Simulation summary

When GaIn5S8 (I-4) (at 4 GPa) is calculated with DFT (LDA), the electronic density of states near the Fermi level (within about 0.4 eV) is 0.227 states/eV per atom.
When AlTi5C2 (P-6m2) is calculated with PBEsol+DMFT, the largest screened d-shell local moment in the paramagnetic phase is 0.161 μB, the maximum instantaneous local moment of a d shell is 1.691 μB and the quasiparticle mass renormalisation is 1.144.
We ran DFT-HSE06 on AlInPSb (Pmm2) ((001) biaxial strain, ε∥ = -3%, ε⊥ = 0) and found that its computed lowest direct band-gap energy E_dir is 0.962 eV.
We ran DFT-PBEsol on CrMoV2 (F-43m) (remark: without LO-TO splitting) and found that its highest Γ-point phonon frequency is 312 1/cm.
When In2Al3As3P2 (R3m) is calculated with DFT-PBEsol (remark: doubtful), the orientationally averaged electronic relative permittivity εr,∞ is 10.22 and the long-wavelength index of refraction (isotropic average) is 3.197.
When BaLaAu2Zn2 (P-3m1) is calculated with DFT-PBEsol, the C33 is 59.37 GPa, the C44 is 17.62 GPa, the free-carrier plasma energy averaged over all directions is 4.140 eV, the free-carrier plasma energy in the ab plane is 4.699 eV, the Drude plasma energy ħω_p along the c axis is 2.694 eV and the ⟨ρλ⟩ (orientational average) is 16.82 10⁻¹⁶ Ω m².
When ZnBeTe2 (I-42d) is calculated with DFT-r2SCAN, the computed lowest direct band-gap energy E_dir is 2.480 eV.
When Ag2SrBaP2 (P-3m1) ((0001)-plane biaxial strain: -2.4%) is calculated with DFT-PBEsol, the lowest zone-center optical phonon frequency (negative if imaginary) is 78.27 1/cm.
When CSi3 (R-3m) is calculated with DFT-PBEsol, the electronic density of states near the Fermi level (within about 0.2 eV) is 0.243 states/eV per atom.
When NiPd2Sc3 (P4/mmm) is calculated with DFT-HSE06 (remark: without LO-TO splitting), the highest Γ-point phonon frequency is 263 1/cm.
We ran CHGNet 0.3.0 (machine-learned potential) on stannite copper cadmium tin selenide (I-42m) ((100)-plane biaxial strain: -3.6%) and found that its E_strain is 3.484 meV per atom and its average in-plane stress (tensile positive) is -0.643 GPa.
When ZnHgBeSe3 (Imm2) (lattice parameters set to BeHgZnS3 values) is calculated with DFT-PBEsol, the lowest zone-center optical phonon frequency (negative if imaginary) is -28.97 1/cm.
When Nb2Ni (I4/mcm) is calculated with vdW-DF3-opt2, the electronic density of states near the Fermi level (within about 0.2 eV) is 1.218 states/eV per atom.
When Sn4PtIr (P4/mmm) is calculated with SCAN (remark: doubtful: it includes the strain energy of another functional's geometry), the formation enthalpy is -0.45 eV per atom.
When AlSc2CaO (P4/mmm) is calculated with SevenNet-0 (machine-learned potential), the G_VRH is 45.05 GPa, the VRH-averaged elastic modulus E is 115.3 GPa, the C11 is 145.3 GPa, the C12 is 74.14 GPa, the C13 is 49.38 GPa and the C33 is 150.9 GPa.
When HgZr2I2Br2 (C2/m) is calculated with DFT (LDA) (remark: doubtful: it relaxed to a cell whose proportions differ from the given one's by over 8%), the volume per atom is 27.9 Å^3/atom.
When RuLaBa2O6 (R-3) (uniaxial strain ∥ [11-20]: +2%) is calculated with DFT-HSE06 (remark: not the ground state), the maximum local spin moment is 1.886 μB, the E_strain is 2.122 meV per atom and the uniaxial stress (+ tensile, − compressive) is 2.448 GPa. Experiment gives unstrained RuLaBa2O6 (P-1) an ordered moment of 1.96 μB (powder, for Ru, neutron diffraction).
When BSi2As (I-42d) is calculated with optB86b-vdW (remark: doubtful: it includes the strain energy of another functional's geometry), the formation enthalpy is -0.05 eV per atom.
When Rb2CuBi (Cmcm) is calculated with r²SCAN+SOC, the CBM effective mass is 0.20 mₑ.
When CdMg3O4 (R-3m) is calculated with PET-OMat-S (machine-learned potential), the G_VRH is 87.15 GPa, the VRH-averaged elastic modulus E is 216.7 GPa, the C11 is 263.8 GPa, the C12 is 86.44 GPa, the C13 is 67.66 GPa and the C33 is 294.1 GPa.
When PtZnSb (F-43m) is calculated with DFT-PBEsol, the formation enthalpy is -0.41 eV per atom.
When SnHgS2 (P4/mmm) is calculated with rVV10, the formation enthalpy is -0.36 eV per atom.
When V5RuGa2 (P-4m2) is calculated with DFT-PBEsol, the formation enthalpy is -0.34 eV per atom.
We ran DFT-HSE06 on La2Ge2Se (R-3m) (at 8 GPa) and found that its computed bandgap is 0.00 eV.
We ran SevenNet-0 (machine-learned potential) on InAl7O12 (Pm) and found that its volume per atom is 12.4 Å^3/atom.
When HgZn3SSeTe2 (Cm) is calculated with DFT-HSE06, the CBM effective mass is 0.11 mₑ.
We ran DFT-r2SCAN on Co3N (P-6m2) and found that its volume per atom is 9.3 Å^3/atom.
When Ir2SOCl2 (Pm) is calculated with N12 (remark: doubtful: it includes the strain energy of another functional's geometry), the energy of mixing ΔE_mix (reference states: IrSCl and IrOCl, both in space group P3m1) is -2.775 meV per atom.
We ran DFT-PBEsol on wurtzite ZnTe (P63mc) (+3% biaxial strain in the (11-20) plane, other dimensions held) (remark: without LO-TO splitting) and found that its highest Γ-point phonon frequency is 168 1/cm. Measurements on unstrained ZnTe (zinc blende, F-43m) find a highest zone-centre phonon of 177 cm⁻¹ (single crystal, 300 K, off-resonance Raman).
When CuRuMo (I4mm) is calculated with DFT-HSE06, the computed bandgap is 0.00 eV.
When TiZr4ScSi4 (P4/m) is calculated with DFT-PBEsol, the lowest zone-center optical phonon frequency (negative if imaginary) is 128.7 1/cm, the e-ph resistivity at 300 K (I ∥ ab) is 88.46 uOhm cm, the c-axis electron-phonon resistivity at 300 K is 66.48 uOhm cm, the λe-ph is 0.440 and the electron MFP at 300 K is 2.509 nm.
We ran PET-OMat-S (machine-learned potential) on Ag3SbO4 (P-43n) (uniaxial strain ∥ [110]: -2%) and found that its E_strain is 0.531 meV per atom and its uniaxial stress (+ tensile, − compressive) is -0.687 GPa.